Formula, Space group, System, Functional, Remark, Result, expt.
CdHg₂Zn₂Se₅, R3m, -, MS0, doubtful: the gap is so narrow that the bands may be crossed or inverted, calculated Eg^dir 0.026 eV, -
PbB₂Se₄, I422, -, RS-DDH, -, calculated Eg^dir 2.587 eV, -
Pb₂ZrSnO₆, Pmm2, -, evGW@r2SCAN, -, calculated Eg^dir 4.046 eV, -
Pd4Te3SeI8, Cm, -, HSE06+D3(BJ), -, calculated Eg^dir 0.740 eV, -
S8O, Pca21, -, HSE06+D3(BJ), -, calculated Eg^dir 3.395 eV, -
cyclohexasulfur (S), -, -, HSE06+D3, -, calculated Eg^dir 3.514 eV, -
Ga₂Si₂O₇, C2/m, uniaxial strain ε = -1.2% along [001], GLLB-SC, -, calculated Eg^dir 6.426 eV, -
C4H4N8, P21/c, at 4 GPa, r2SCAN+D3(BJ), -, calculated Eg^dir 2.293 eV, -
SiSe₂, Ibam, "uniaxial ε_[100] = +1.5%, ε⊥ = 0", r2SCAN+D3(BJ), doubtful: it relaxed to a cell whose proportions differ from the given one's by over 8%, calculated Eg^dir 2.296 eV, -
beta-InSe, P6₃/mmc, -, B1WC, -, calculated Eg^dir 1.266 eV, "band gap = 1.27 eV (300 K, optical absorption)"
Cs₂AgBr₇, I4/mmm, -, DD-RSH-CAM, -, calculated Eg^dir 1.599 eV, -
Ga₆AlInAs₇Sb, Cm, uniaxial strain ε = -0.5% along [001], r2SCAN, -, calculated Eg^dir 0.675 eV, -
Ge₂SeTe, Cm, ε_biax = -1.5% in the (001) plane, r2SCAN0, -, calculated Eg^dir 1.622 eV, -
octafluoronaphthalene (C₁₀F₈), -, uniaxial strain ε = +1.6% along [010], HISS, -, calculated Eg^dir 4.294 eV, -
Sb₂AsS₂, C2/m, "(001) biaxial strain, ε∥ = +2.25%, ε⊥ = 0", HSE06+D3, -, calculated Eg^dir 0.807 eV; energy relative to the unstrained structure 5.839 meV atom⁻¹; average in-plane stress (tensile positive) 1.685 GPa, -
SrMgO₄, C2, ε_biax = +1.5% in the (100) plane, WC, -, calculated Eg^dir 3.141 eV, -
BaRhO₆Cl, P312, -, HSE06, -, calculated Eg^dir 2.524 eV, -
Na₂CdSnSSe₃, Cm, -, PBEsol, -, calculated Eg^dir 0.962 eV, -
Ga₄Al₃P₆As, R3m, "(101̄0) biaxial strain, ε∥ = +1%, ε⊥ = 0", HSE06, -, calculated Eg^dir 2.433 eV, -
Cs₂Au₂HfSe₄, C222, in the unit cell of Cs₂Ag₂HfSe₄, HSE06, -, calculated Eg^dir 2.204 eV, -
LuAgMo2O8, P-3m1, at 10 GPa, N12-SX, -, calculated Eg^dir 4.271 eV, "LuAgMo2O8 (scheelite-type, I41/a) at ambient pressure: band gap = 3.08 eV"
GeBr₄, I4̄2m, pressure: 3 GPa, RS-DDH, -, calculated Eg^dir 4.859 eV, -
Ag₃Zn₂F₇, I4/mmm, -, revTPSS, -, calculated Eg^dir 1.435 eV, -
La₃Ag₃Bi₄, I4̄3d, -, AM05, -, calculated Eg^dir 0.656 eV, -
Ga6BN2As5, Cm, -, HSE06, -, calculated Eg^dir 0.960 eV, -
WMoSSe₃, Pm, -, PBE0@PBE, -, calculated Eg^dir 2.409 eV, -
P3Cl14Br, I4/m, -, AM05, -, calculated Eg^dir 2.091 eV, -
VAsO₅, P4/nmm, -, HSE06+D3, -, calculated Eg^dir 3.761 eV; median energy of optical transitions 8.769 eV, -
CSe₂, P4₂/mnm, -, HSE06, -, calculated Eg^dir 3.185 eV; harmonic average of the effective mass of holes over crystal directions 1.489 m_0, -
α-WCl₆, -, -, mTASK, -, calculated Eg^dir 2.619 eV, -
PbGe₄O₉, C2, -, HSE06, -, calculated Eg^dir 5.432 eV, -
BaAl₂HfO₆, R32, -, WC, -, calculated Eg^dir 3.228 eV, -